Compound & Space group & System & Method & Average volume per atom [Å³ per atom] & experiment \\
\hline
stannite-type Cu$_2$HgSiTe$_4$ & - & - & HSEsol & 27.2 & - \\
Ag$_{11}$V$_{12}$O$_{36}$ & C2, no. 5 & - & r2SCAN & 14.5 & - \\
B$_3$Se$_2$S & P-3m1, no. 164 & - & r2SCAN+rVV10 & 15.4 & - \\
rubidium cadmium trichloride (RbCdCl$_3$) & Pnma, no. 62 & - & r2SCAN+rVV10 & 27.2 & volume = 26.90 Å³/atom (diffraction) \\
LiMg$_3$AlTe$_5$ & C222, no. 21 & - & r2SCAN & 32.3 & - \\
Ca$_3$Hf$_5$Zr$_2$N$_{10}$ & R-3m, no. 166 & - & r2SCAN & 12.5 & - \\
ordered MgHf$_{0.5}$Zr$_{0.5}$N$_2$ & R-3m, no. 166 & - & r2SCAN & 11.3 & - \\
BiSiAsO$_6$ & P312, no. 149 & - & r2SCAN & 11.2 & - \\
ZnBe$_4$PoTe$_4$ & R3m, no. 160 & - & r2SCAN & 24.3 & - \\
CsTi$_3$O$_6$ & Immm, no. 71 & - & r2SCAN+rVV10 & 14.5 & - \\
B2 iron monosilicide & - & - & r2SCAN & 10.1 & - \\
Gd$_7$HfV$_7$SiO$_{32}$ & I222, no. 23 & - & HSE06 & 13.3 & - \\
Li$_6$YSb$_3$ & R-3m, no. 166 & - & r2SCAN & 19.8 & - \\
lithium gallium disulfide (LiGaS$_2$) & I-42d, no. 122 & - & r2SCAN+rVV10 & 19.7 & LiGaS2 (Pna21): volume = 19.90 Å³/atom (diffraction) \\
TiTa3Os4Ir4Zn3Al & P-43m & - & r2SCAN & 14.6 & - \\
Ba$_{16}$HgPt$_7$O$_{24}$ & P-1, no. 2 & spin polarization neglected & HSE06 & 17.8 & - \\